Computed values

Crystal & Symmetry & lab value & Functional & Volume [Å³ per atom] \\
\hline
CsAlO$_{2}$ & Fd-3m & volume = 16.60 Å³/atom (diffraction) & PET-MAD-S 1.6 (machine-learned potential) & 16.7 \\
ordered AgGa$_{1.5}$Al$_{1.5}$ & P-4m2 & - & PBEsol & 16.9 \\